1. Ga2SbB3N6 (space group R3), at 3 GPa: rev-vdW-DF2 volume 12.4 Å³/atom
2. InAlPAs (space group Pmm2), at 1.5 GPa: SCAN volume 23.5 Å³/atom
3. orthorhombic osmium diboride (space group Pmmn), under 12 GPa pressure: r²SCAN volume 8.9 Å³/atom; vs expt.: OsB2 (Pmmn) at ambient pressure: volume 9.14 Å³/atom (diffraction)
4. alpha-cristobalite SiO2 (space group P43212): PBE volume 15.3 Å³/atom; vs expt.: volume 14.27 Å³/atom (296 K, diffraction)
5. monoclinic Al2PBr (space group Cm): PBE+D3(BJ) volume 25.9 Å³/atom
6. HgZn4S5 (space group R3m): Stillinger-Weber (force field) volume 20.8 Å³/atom
7. cubic CaAu2In intermetallic (space group Fm-3m): AM05 volume 20.7 Å³/atom
8. tetragonal copper hafnium vanadium oxide Cu2HfVO4 (space group P4/mmm), under 8 GPa pressure: SevenNet-l3i5 (machine-learned potential) volume 10.2 Å³/atom
9. NbVC2 (space group R-3m): WC volume 10.0 Å³/atom
10. hexagonal magnesium sulphide (space group P6_3mc): PET-OMat-S (machine-learned potential) volume 23.1 Å³/atom; vs expt.: MgS (Fm-3m): volume 17.61 Å³/atom (diffraction)
11. V6CN5 (space group P2/m), +2% biaxial strain in the (001) plane: GFN1-xTB (tight binding) volume 8.6 Å³/atom
12. orthorhombic ordered ZnS0.6Se0.2Te0.2 (space group C222_1): PET-OMAD-S (machine-learned potential) volume 21.4 Å³/atom
13. cubic platinum vanadium oxide Pt2V2O7 (space group Fd-3m): PBE+U volume 10.6 Å³/atom
14. Ga4SeS3 (space group P3m1), -0.75% biaxial strain in the (0001) plane: PBE+D3(BJ) volume 22.2 Å³/atom
15. orthorhombic B3P2Sb (space group Imm2): PBE+D3(BJ) volume 13.3 Å³/atom
16. trigonal GaAl2 intermetallic (space group P-3m1), +2.4% equibiaxial strain in (0001): PET-OMat-S (machine-learned potential) volume 17.5 Å³/atom
17. rhombohedral ordered Mg0.5Cd0.5Ga0.5Al1.5O4 (space group R3m): MACE-MPA-0 (machine-learned potential) volume 10.6 Å³/atom
18. orthorhombic iron nickel boride FeNiB2 (space group Pmc2_1): PET-MAD-S 1.6 (machine-learned potential) volume 7.8 Å³/atom
19. SrCaPI (space group Pmm2): PBE+D3(BJ) volume 41.4 Å³/atom
20. AlB2-type magnesium diboride (space group P6/mmm): PBEsol volume 9.5 Å³/atom; vs expt.: volume 9.68 Å³/atom (diffraction)
21. monoclinic ordered Mg0.75Zn0.25S (space group C2/m), +1.2% equibiaxial strain in (010): PET-OMat-S (machine-learned potential) volume 17.9 Å³/atom
22. inverse Heusler CoMn2Ge, uniaxial strain ε = +0.5% along [001]: LDA volume 11.0 Å³/atom
23. trigonal SnGe2Se3 (space group P-3m1), -0.5% equibiaxial strain in (0001): PBE volume 24.2 Å³/atom
24. CsCl-type CdSc: optB86b-vdW volume 21.5 Å³/atom